Computed values

When NiSnO2(OH)2 (Fdd2, No. 43) is calculated with r²SCAN+U, the largest altermagnetic band splitting is 0.16 eV, the mean altermagnetic band splitting is 0.030 eV and the stabilization energy of the best altermagnetic state over the best non-altermagnetic state is 0.8 meV per magnetic atom.

When SmAgS2 (P-3m1, No. 164) is calculated with vdW-DF-cx, the density is 6.20 g/cm^3.

When Pb2MgTeO6 (R3) is calculated with DFT-r2SCAN, the density is 8.57 g/cm^3, the energy above the lowest-energy combination of other phases is 2 meV per atom and the E_coh is 4.28 eV/atom.

We ran r²SCAN+U on CsVI3 (P63/mmc, No. 194) and found that its V/N is 40.6 Å³ per atom. In experiments on it, the volume is 38.72 Å³/atom (diffraction).

We ran r²SCAN+rVV10 on NpB2O6 (C2, No. 5) and found that its G is 33 GPa and its Young's modulus E is 82 GPa.

When Nd2NiO4 (Cmce, No. 64) is calculated with r²SCAN+U, the ΔH_f is -2.97 eV/atom.

We ran r²SCAN+rVV10 on rubidium germyl (Pnma, No. 62) (gap: HSE06, wavelength: 589, thickness: 500) and found that its calculated Kane energy at the minimum direct band gap is 0.00 eV.

When cubic perovskite NaMoO3 is calculated with DFT-r2SCAN (remark: the magnetic order is undecided), the magnetization M is 0.03 μB/atom.

We ran PBE+U on Fe2OCl4 (Cmc21, No. 36) and found that its max. atomic moment is 3.46 μB, its saturation magnetization is 0.00 T and its energetic preference for ferromagnetism over the lowest-lying alternative ordering is -234 meV per magnetic atom.

When CsYCdS3 (R3m, No. 160) is calculated with DFT-r2SCAN, the V/N is 27.9 Å³ per atom.

When molybdenum iron boride (P4/mbm, No. 127) is calculated with DFT-PBE, the magnetization M is 0.00 μB/atom.

When CaSnF4 (P4/nmm, No. 129) is calculated with HSE06+D3, the calculated direct band gap is 4.52 eV, the density is 4.48 g/cm^3 and the energy above the lowest-energy combination of other phases is 107 meV per atom.

We ran r²SCAN+U on Pb2TiReO6 (Pmm2, No. 25) and found that its max. atomic moment is 1.13 μB, its saturation magnetization is 0.00 T and its energetic preference for ferromagnetism over the lowest-lying alternative ordering is -318 meV per magnetic atom.

When ordered ZrBr0.5Cl2.5 (Amm2, No. 38) is calculated with r²SCAN+rVV10, the ΔH_f is -2.02 eV/atom.

We ran r²SCAN+U on Mn3Fe2CrO8 (R3m, No. 160) and found that its calculated band gap is 0.59 eV.

When O1-cobalt(IV) oxide is calculated with the learned potential PET-OMATPES, at its own relaxed structure and not DFT's, the relaxed volume (MLIP only) is 9.82 Å³ per atom, the MLFF formation energy at the MLFF-optimized geometry is -0.950 eV/atom and the ML-predicted energy above hull at the ML-relaxed geometry is 128 meV per atom.